{"formula": "UO₂F₂ (uranium difluoride dioxide)", "sg": "R3̄m, No. 166", "case": "sheet, 2 layers thick", "xc": "TASK", "computed band gap [eV]": 3.0}
{"formula": "CaSnO3", "sg": "R-3", "case": "(10-11) surface, 13.6 Å film", "xc": "DFT-HSE06", "computed band gap [eV]": 3.8, "observed": "bulk CaSnO3 (R-3): band gap = 4.4 eV (powder, optical absorption)"}
{"formula": "Sn₂Ni", "sg": "Pnma, No. 62", "case": "(0 1 0) surface plane, 4.0 Å thick", "xc": "DFT-HSE06", "computed band gap [eV]": 0.0}
{"formula": "BiCuBaTe₃", "sg": "P2₁/m, No. 11", "xc": "DFT-r2SCAN", "computed band gap [eV]": 0.7}
{"formula": "CoMo₅Nb₆", "sg": "Immm, No. 71", "xc": "DFT-HSE06", "computed band gap [eV]": 0.0}
{"formula": "Pt₅Rh", "sg": "Cmmm, No. 65", "case": "(1 0 0) surface plane, 7.8 Å thick", "xc": "DFT-HSE06", "computed band gap [eV]": 0.0}
{"formula": "BiSn₂AgNi₃", "sg": "Cm, No. 8", "case": "(0 1 0) surface plane, 4.2 Å thick", "xc": "DFT-r2SCAN", "computed band gap [eV]": 0.0}
{"formula": "La₃Ba", "sg": "R3̄m, No. 166", "case": "(112̄0) surface plane, 11.2 Å thick", "xc": "r2SCAN+SOC", "computed band gap [eV]": 0.0}